How well do first-principles methods describe NbRuB (Pmma)?

### Debye temperature
| source | value | notes |
|---|---|---|
| expt. | 468 K | from the low-temperature heat capacity |
| r2SCAN meta-GGA | 572 K | calculated |

### Band gap
| source | value | notes |
|---|---|---|
| expt. | 0 eV | a metal, no gap |
| r2SCAN+rVV10 | 0.00 eV | calculated |
| r2SCAN meta-GGA | 0.00 eV | calculated |